DFT results

Formula & Symmetry & Method & Remark & Atomic volume [Å³/atom] & lab value \\
\hline
orthorhombic palladium germanide Pd$_{3}$Ge & Pnma, No. 62 & PBEsol & - & 15 & - \\
orthorhombic CaIrZn$_{2}$ intermetallic & Cmcm, No. 63 & LDA & - & 17 & - \\
monoclinic palladium selenide Pd$_{5}$Se & C2/m, No. 12 & SevenNet-0 (machine-learned potential) & - & 16 & - \\
monoclinic HgSn$_{3}$SbP & P2$_{1}$/m, No. 11 & SevenNet-l3i5 (machine-learned potential) & - & 29 & - \\
tetragonal HfTiZr$_{4}$Ga$_{4}$ intermetallic & P4/m, No. 83 & PBEsol & - & 19 & - \\
Hf3TiS4Se4 & Pm & r2SCAN+D3(BJ) & - & 23 & - \\
tetragonal LaPtGa$_{3}$ intermetallic & I4mm, No. 107 & r²SCAN & - & 20 & - \\
SrLaAgZn & Pm & BEEF-vdW & - & 31 & - \\
cubic V$_{4}$CoRu$_{3}$ intermetallic & Im$\bar{3}$m, No. 229 & HSEsol & - & 13 & - \\
orthorhombic NbCo$_{8}$ intermetallic & Immm, No. 71 & r²SCAN & - & 11 & - \\
Sr2CuAsO & P21/m & PBEsol & - & 21 & - \\
monoclinic AlGa$_{4}$NP$_{4}$ & Cm, No. 8 & PET-MAD-S 1.6 (machine-learned potential) & - & 18 & - \\
orthorhombic Li$_{3}$PS$_{2}$O$_{2}$ & Fmm2, No. 42 & LDA & doubtful: it relaxed to a cell whose proportions differ from the given one's by over 8% & 13 & - \\
Y5FeTe4 & I4/m & MACE-MPA-0 (machine-learned potential) & - & 28 & - \\
PtTe & P42/mmc & PET-OMAD-S (machine-learned potential) & - & 26 & PtTe (P63/mmc): volume 19.93 Å³/atom (diffraction) \\
trigonal disilicon tritelluride (Si$_{2}$Te$_{3}$) & P$\bar{3}$1m, No. 162 & LDA & - & 27 & - \\